| Formula | Space group | Case | Method | Remark | Result | measured |
|---|---|---|---|---|---|---|
| TaNbW2Mo2 | Amm2 | -1% uniaxial strain along [010] | DFT (PBE) | - | D(E) averaged from about 0.2 eV below to about 0.2 eV above EF 0.478 states/eV per atom | - |
| AlIn2GaO6 | R3 | (0001) biaxial strain, ε = -3% | DFT (PBE) | - | strain energy per atom 25.07 meV per atom; mean biaxial stress (tension positive) -12.25 GPa | - |
| t-PtBi2 | - | under biaxial strain of -3% in the (0001) plane, other dimensions fixed | DFT (PBE) | doubtful | strain energy per atom 23.56 meV per atom | - |
| TiSiC2 | R3m | -0.8% [11-20] uniaxial strain | HSE06+D3(BJ) | - | calculated smallest valence-to-conduction band gap at the same k-point 2.203 eV | - |
| MgSiO3 | C2/m | (001) biaxial strain, ε = +1% | DFT (PBEsol) | - | mean atomic volume 9.3 Å3/atom | unstrained MgSiO3 (Pbca): volume 10.40 Å³/atom (diffraction) |
| ZrO2 | P42/nmc | (001) biaxial strain, ε = +2.4% | rigid-ion Morse (force field) | doubtful; without LO-TO splitting | top zone-centre optical mode 725 cm^-1 | unstrained ZrO2 (tetragonal, P42/nmc): highest zone-centre phonon 648 cm⁻¹ (powder, Raman spectroscopy) |
| Cu2InGaO4 | P-3m1 | shear strain of +3% between the [11-20] and [1-100] directions | PET-OMat-S+D3(BJ) (machine-learned potential) | - | strain energy per atom 1.663 meV per atom; shear stress component 1.438 GPa | - |
| Cd3S2Se | P3m1 | at 3 GPa | vdW-DF | - | bulk modulus B0 63 GPa | - |
| HfMoN2 | P-3m1 | - | DFT (PBEsol) | - | D(E) averaged from about 0.2 eV below to about 0.2 eV above EF 0.264 states/eV per atom; average Fermi velocity 3.949 10⁵ m/s | - |
| AgGaSeTe | Cm | -1.6% uniaxial strain along [001] | DFT (PBEsol) | - | mean atomic volume 22.0 Å3/atom | - |
| In5AlN6 | P31m | - | DFT (PBEsol) | doubtful: the gap is so narrow that the bands may be inverted | electron effective mass 0.04 m_e | - |
| AgCuAs2S2 | Pmn21 | -2% biaxial strain in the (010) plane | SevenNet-0 (machine-learned potential) | - | strain energy per atom 2.941 meV per atom; mean biaxial stress (tension positive) -1.087 GPa | - |
| W6GaAl | Pm-3 | - | DFT (r2SCAN) | - | D(E) averaged from about 0.2 eV below to about 0.2 eV above EF 0.377 states/eV per atom | - |
| Nb2CN | Pmc21 | at 4.5 GPa | optB88-vdW | - | mean atomic volume 13.6 Å3/atom | - |
| GeSb2Te4 | R-3m | uniaxial ε_[1-100] = -2.25%, ε⊥ = 0 | DFT-LDA | - | D(E) averaged from about 0.2 eV below to about 0.2 eV above EF 0.344 states/eV per atom; strain energy per atom 4.154 meV per atom; uniaxial stress (tension positive) -2.025 GPa | - |
| omega-Ti | - | - | DFT (PBEsol) | - | bulk modulus B0 121 GPa | bulk modulus 107 GPa (equation of state from high pressure-temperature diffraction) |